DFT results

UCuAs2 [P4/nmm], (100) surface, 5.9 Å film by DFT (LDA) => net magnetic moment μ 0.48 Bohr magnetons per atom
FrCrSe2, (11-20) film, about 8 Å thick (on the ordered crystal's own axes), with Na for the outermost Fr by HISS => net magnetic moment μ 0.75 Bohr magnetons per atom
KCoCl3, (10-10) film, about 12 Å thick (on the ordered crystal's own axes), with Na for the outermost K by DFT-PBEsol => net magnetic moment μ 0.60 Bohr magnetons per atom
FeSb2O6 [P42/mnm], (100) surface, 4.7 Å film by DFT-r2SCAN => net magnetic moment μ 0.46 Bohr magnetons per atom
RbMnSe2 [I-4m2] by DFT-r2SCAN => net magnetic moment μ 1.00 Bohr magnetons per atom
TiVPtSe6 [Cm], ultrathin sheet, 1 layer by r²SCAN+D3(BJ) => net magnetic moment μ 0.12 Bohr magnetons per atom
VSiO3 [C2/c], (001) surface, 7.4 Å film by HSE03 (remark: not the ground state) => net magnetic moment μ 0.47 Bohr magnetons per atom
Co2NiPt7Cu6 [P1] by DFT-PBEsol => net magnetic moment μ 0.32 Bohr magnetons per atom
hexagonal Gd2O2S [P-3m1], (10-11) surface, 11.8 Å film by DFT-PBEsol => net magnetic moment μ 2.80 Bohr magnetons per atom
VCdI4 [C2/m] by HSE12s => net magnetic moment μ 0.50 Bohr magnetons per atom
Mn3CoSe4 [P-43m] by DFT-HSE06 (remark: not the ground state; doubtful) => net magnetic moment μ 1.50 Bohr magnetons per atom
FeCoPdNi [P4mm], (110) surface, 3.6 Å film by DFT-PBEsol => net magnetic moment μ 1.52 Bohr magnetons per atom
neptunium monotelluride [Fm-3m], (110) surface, 10.8 Å film by DFT-PBEsol => net magnetic moment μ 2.31 Bohr magnetons per atom
Fe6SiGe [P4/mmm] by MS2 (remark: doubtful: the cells may be in different spin or electronic states, so their differences needn't come from the stated change) => net magnetic moment μ 1.00 Bohr magnetons per atom
HfIrCoAl [F-43m] by DFT-r2SCAN => net magnetic moment μ 0.25 Bohr magnetons per atom
neptunium triiodide [P63/m] by LDA+U (remark: not the ground state) => net magnetic moment μ 1.00 Bohr magnetons per atom
EuFe2Si2 [I4/mmm], (101) surface, 7.3 Å film by DFT-HSE06 => net magnetic moment μ 2.21 Bohr magnetons per atom
WCo2Ni [I-4m2] by DFT-r2SCAN => net magnetic moment μ 0.58 Bohr magnetons per atom
Ti2AgAu3Ga2 [P4mm] by DFT-HSE06 => net magnetic moment μ 0.30 Bohr magnetons per atom
MnNi4Ge6 [I-42m] by WC => net magnetic moment μ 0.37 Bohr magnetons per atom
TaMnNi6 [P4/mmm] by r²SCAN+rVV10 => net magnetic moment μ 0.60 Bohr magnetons per atom
inverse Heusler Fe2CoSi [F-43m] by r²SCAN-L => net magnetic moment μ 1.25 Bohr magnetons per atom; vs expt.: saturation moment per atom = 1.3 μB (polycrystal, 1.8 K, SQUID magnetometry)
MoCr [Fd-3m], (001) surface, 12.0 Å film by WC (remark: doubtful) => net magnetic moment μ 0.40 Bohr magnetons per atom
GdRhSi [Pnma], (110) surface, 7.3 Å film by DFT-r2SCAN => net magnetic moment μ 2.50 Bohr magnetons per atom
TlCdCrCl6 [P312], (11-20) surface, 6.5 Å film by HSE12 => net magnetic moment μ 0.33 Bohr magnetons per atom
VCrIrSi [F-43m], (110) surface, 4.1 Å film by DFT-r2SCAN (remark: doubtful) => net magnetic moment μ 0.48 Bohr magnetons per atom
CoRu5Ni6Cu3 [P31m] by DFT-r2SCAN => net magnetic moment μ 0.26 Bohr magnetons per atom
NpCl3 [P63/m] by DFT-PBEsol => net magnetic moment μ 1.00 Bohr magnetons per atom
IrCo2Al, (110) film, about 7 Å thick by DFT-PBEsol => net magnetic moment μ 0.21 Bohr magnetons per atom
CeRuSiH [P4/nmm], (101) surface, 10.7 Å film by DFT-PBEsol => net magnetic moment μ 0.09 Bohr magnetons per atom
MnZnF4 [P21/c], (010) surface, 7.2 Å film by DFT-PBEsol (remark: not the ground state) => net magnetic moment μ 0.83 Bohr magnetons per atom
CrGeO4 [I41md] by N12 => net magnetic moment μ 0.33 Bohr magnetons per atom